First-principles data

AuCa₂As in Immm, neutral As vacancy, biaxially strained by -3% in the (110) plane (ordered-cell indices), supercell of 32 atoms / GGA-PBEsol (remark: doubtful) / total spin moment m_s of the cell: 0.124 Bohr magnetons / highest spin magnetic moment among all atomic sites: 0.002 Bohr magnetons
PbGe3STe2Se in Pm / rev-vdW-DF2 / V/N: 26.5 Å³/atom
ZnMgO₂ in P3m1, Cu dopant on a Zn site (site 1 of 2), substituted fraction x = 1/8 / MACE-MPA-0 (machine-learned potential) / substitution energy: 2.14 eV
ZrBaO₃ in Cmmm, neutral antisite Ba on the Zr sublattice, biaxially strained by +0.8% in the (110) plane, cell of 30 atoms / HSE06@PBE / calculated largest E_g near the Fermi energy: 5.175 eV / calculated HOMO-LUMO energy gap ΔE_HL: 5.175 eV [expt.: undoped ZrBaO3 (cubic perovskite, Pm-3m): band gap = 5.3 eV]
fcc La in Fm-3m / GGA-PBEsol / a-axis lattice constant: 5.146 angstrom / density: 6.772 g/cc / average nearest-neighbour interatomic distance: 3.638 angstrom / shortest interatomic distance: 3.638 angstrom [expt.: a = 5.307 Å (cF4), density = 6.186 g/cm³ (fcc)]
VPtNi in Imm2, (110) surface, 10.8 Å film / GGA-PBE / work function φ: 4.99 eV
Ni₂GeSi in P2₁ / PW91 (remark: doubtful: it includes the strain energy of another functional's geometry) / ΔE_f: -0.23 eV atom⁻¹
GaAl₂PAs₂ in Imm2, (100) facet, t_film = 9.9 Å / HSE06@PBE / calculated minimum direct energy gap: 1.932 eV
4H-Ag in P63/mmc, (0001) surface, 11.7 Å film / revPBE / calculated electronic band gap: 0.00 eV [expt.: bulk Ag (phase not stated): band gap = 0 eV (a metal, no gap)]
Y₂ClF in R3m, (112̄0) facet, t_film = 5.5 Å / DFT-LDA / CBM depth below vacuum: 2.24 eV
PtMn₃ in P6₃/mmc, (0001) facet, t_film = 4.0 Å / r²SCAN (remark: doubtful) / surface energy σ: 2.71 J m-2
Co₂SrAs₂ in I4/mmm, neutral Co vacancy, supercell of 25 atoms / GGA-PBE / DOS within ~0.4 eV of E_F: 0.700 states/eV per atom / spin polarization near the Fermi level: 12.52 % / total spin moment m_s of the cell: 3.75 Bohr magnetons / highest spin magnetic moment among all atomic sites: 0.653 Bohr magnetons
MoWS₄ in Pmmn / PBE+D3(BJ) / a-axis lattice constant: 3.152 angstrom / lattice parameter b: 12.10 angstrom / cell parameter along the c axis: 5.459 angstrom / density: 6.510 g/cc / average nearest-neighbour interatomic distance: 2.402 angstrom / mean nearest-neighbour (NN) distance of tungsten for a coordination number of 6: 2.403 angstrom
HfPbO₃ in Pnma, (001) facet, t_film = 11.6 Å / DFT-LDA / calculated electronic band gap: 2.06 eV [expt.: bulk HfPbO3 (perovskite, Pbam): band gap = 3.4 eV (optical measurement)]
CoRh in R3̄m, (112̄0) facet, t_film = 5.2 Å / r²SCAN / net magnetization: 1.56 μB/atom
anatase HfO₂, (001) facet, t_film = 10.6 Å / PW91 / calculated minimum direct energy gap: 3.634 eV [expt.: bulk HfO2 (monoclinic, P21/c): smallest direct gap = 5.61 eV (powder, 300 K, diffuse reflectance)]
NbTa₂N₃ in Amm2, Cl dopant on a N site (next to 2 Nb and 4 Ta), substituted fraction x = 1/15 / r²SCAN / substitution energy: 5.58 eV
A15 IrV₃ / r²SCAN / DOS within ~0.4 eV of E_F: 0.664 states/eV per atom
α-GeSe in Pnma, sheet, 2 layers / HSE / calculated minimum direct energy gap: 1.524 eV [expt.: GeSe (Pnma): smallest direct gap = 1.52 eV (nanostructure, 4 layers, diffuse reflectance)]
CrCo₂Si in Fm3̄m, As dopant on a Si site, substituted fraction x = 1/8 / GGA-PBE / DOS within ~0.4 eV of E_F: 0.610 states/eV per atom / total spin moment m_s of the cell: 33 Bohr magnetons / highest spin magnetic moment among all atomic sites: 2.039 Bohr magnetons
211 MAX phase AlNb₂C / vdW-DF-cx / DOS within ~0.4 eV of E_F: 0.369 states/eV per atom
CrMo₃CN₃ in P3m1 / r²SCAN / DOS within ~0.4 eV of E_F: 0.443 states/eV per atom
Sc₂Ge₂Se₅ in P3̄m1 / LDA (VWN) / calculated electronic band gap: 0.72 eV
Bi2Sb4Se6Te3, sheet / PBE+D3(BJ) / CBM depth below vacuum: 4.76 eV